DFT results

With DFT (PBEsol), we obtain for cubic Ir-Cu-Al compound IrCu2Al (F-43m, cubic) a volume of 12.7 Å^3/atom.

Calculations on monoclinic bismuth dioxide (C2/c, monoclinic) (uniaxial strain ∥ [100]: -0.8%) with hybrid DFT (HSE06) yield a volume of 14.5 Å^3/atom. As measured, unstrained BiO2 (C2/c) has a volume of 13.98 Å³/atom (diffraction).

Calculations on Zn5SeTe4 (R3m) with r2SCAN+D3(BJ)-ATM yield a volume of 27.0 Å^3/atom.

Calculations on hexagonal RbZnAs (rubidium zinc arsenide) (P6_3/mmc, hexagonal) with DFT (LDA) yield a volume of 26.4 Å^3/atom.

With vdW-DF3-opt1, we obtain for rock-salt MgSe (Fm-3m) a volume of 20.3 Å^3/atom.

With DFT (r2SCAN), we obtain for orthorhombic KRbBr2F2 (Cmcm, orthorhombic) (+3% (100) biaxial strain) a volume of 26.4 Å^3/atom.

Calculations on hexagonal Ba-Al-Sn compound BaAlSn (P-6m2, hexagonal) with DFT (LDA) yield a volume of 30.5 Å^3/atom.

With hybrid DFT (HSE06), we obtain for MgAu2Sn (Fm-3m) a volume of 19.5 Å^3/atom.

With DFT (PBEsol), we obtain for rhombohedral TlCu2InCl6 (thallium copper indium chloride) (R-3, rhombohedral) a volume of 27.0 Å^3/atom.

Calculations on tetragonal cupric oxide (P4_2/mmc, tetragonal) with DFT (r2SCAN) yield a volume of 10.7 Å^3/atom. When CuO (C2/c) is measured, the volume is 9.85 Å³/atom (diffraction).

With r2SCAN+rVV10, we obtain for D022-GaMn3 (I4/mmm, tetragonal) (uniaxial strain ∥ [001]: -1%) a volume of 13.1 Å^3/atom.

With AM05, we obtain for orthorhombic LuAl2N3 (lutetium aluminum nitride) (Imm2, orthorhombic) a volume of 12.2 Å^3/atom.

Calculations on Ta4P4TeSe3 (C2) with DFT (r2SCAN) yield a volume of 18.1 Å^3/atom.

Calculations on orthorhombic In-Sn-Pb compound In4SnPb3 (C222, orthorhombic) with HISS yield a volume of 28.3 Å^3/atom.

With DFT (r2SCAN), we obtain for orthorhombic YAgS2 (yttrium silver sulfide) (Pmm2, orthorhombic) a volume of 21.1 Å^3/atom.

With MACE-MPA-0 (machine-learned potential), we obtain for monoclinic Y2SnSe4 (yttrium tin selenide) (C2/m, monoclinic) a volume of 30.1 Å^3/atom.

With Stillinger-Weber (force field), we obtain for Cd2ZnSeSTe (Imm2) a volume of 26.8 Å^3/atom.

With DFT (PBEsol), we obtain for tetragonal Be2CuAlTe4 (beryllium copper aluminum telluride) (I-42m, tetragonal) (4.5 GPa) a volume of 22.8 Å^3/atom.

Calculations on orthorhombic Al2AgPt2Zr3Mg (Amm2, orthorhombic) with DFT (r2SCAN) yield a volume of 18.4 Å^3/atom.

Calculations on NiAs-type CuSn with r2SCAN+SOC yield a volume of 18.6 Å^3/atom. In experiments on it, the volume is 19.33 Å³/atom (diffraction).

With hybrid DFT (HSE06), we obtain for tetragonal AgCd2GaTe4 (silver cadmium gallium telluride) (I-42m, tetragonal) (+0.5% (001) biaxial strain) a volume of 33.2 Å^3/atom.

Calculations on trigonal Ti6N (titanium nitride) (P-31m, trigonal) with MS0 yield a volume of 15.5 Å^3/atom.

Calculations on trigonal Ga4N3As (P3m1, trigonal) (uniaxial strain ∥ [1-100]: +1.5%) with hybrid DFT (HSE06) yield a volume of 13.9 Å^3/atom.

Calculations on hexagonal SrRbCO3F (P-6m2, hexagonal) (+1% (10-10) biaxial strain) with DFT (LDA) yield a volume of 15.7 Å^3/atom. Measurements on unstrained SrRbCO3F (P-6m2) find a volume of 16.65 Å³/atom (293 K, diffraction).